formula & space group & theory & B0 [GPa] & expt. \\
\hline
TaB2 & Pmmn, No. 59 & MACE-MPA-0 (machine-learned potential) & 234 & TaB2 (AlB2-type hexagonal, P6/mmm): bulk modulus = 336.3 GPa (powder, equation of state from high-pressure X-ray diffraction) \\
Be3CdSe2Te2 & C2, No. 5 & SevenNet-0 (machine-learned potential) & 56 & - \\
Mg2PtCu & P4/mmm, No. 123 & hybrid DFT (HSE06) & 98 & - \\
TaAg2 & Cmcm, No. 63 & hybrid DFT (HSE06) & 142 & - \\
Sr2SnTe3 & Immm, No. 71 & PET-OMAD-S (machine-learned potential) & 37 & - \\
Au6Pd & P4/mmm, No. 123 & EAM (force field) & 155 & - \\
Ag3PdCu2Sn2 & Amm2 & DFT (PBEsol) & 120 & - \\
Rb3CdH5 & I4/mcm & MACE-MPA-0 (machine-learned potential) & 20 & - \\
Au3SbSe4 & I-42m, No. 121 & DFT (PBEsol) & 67 & - \\
Ga5AgS8 & F-43m, No. 216 & DFT (PBEsol) & 84 & - \\
ZrHf2SSe5 & P3m1 & rVV10 & 36 & - \\
InAl4P4Sb & R3m, No. 160 & DFT (PBEsol) & 74 & - \\
Mo2O2Br7Cl & P1 & HSE06+D3(BJ) & 15 & - \\
In2Ga5As7 & I-4m2, No. 119 & DFT (PBEsol) & 64 & - \\
Mo2VSi6 & C222, No. 21 & PET-OMat-S (machine-learned potential) & 192 & - \\
AgAlO2 & I-42d, No. 122 & DFT (PBEsol) & 127 & - \\
Ba2HfTaO6 & Fm-3m, No. 225 & DFT (PBEsol) & 185 & - \\
Sc3ZrAs2 & P-4m2, No. 115 & DFT (PBEsol) & 98 & - \\
AgAsCO & P21/m & rVV10 & 14 & - \\
Ca6PtO8 & Fm-3m & PET-OMat-S (machine-learned potential) & 104 & - \\
MgTaIr2 & Pmmm, No. 47 & PET-MAD-S 1.6 (machine-learned potential) & 158 & - \\
ScAgCuZn & F-43m, No. 216 & DFT (PBEsol) & 108 & - \\
NaTaOCl4 & C2, No. 5 & HSE06+D3(BJ) & 25 & - \\
Sc2O2S & P-3m1, No. 164 & MACE-MPA-0+D3(BJ) (machine-learned potential) & 129 & - \\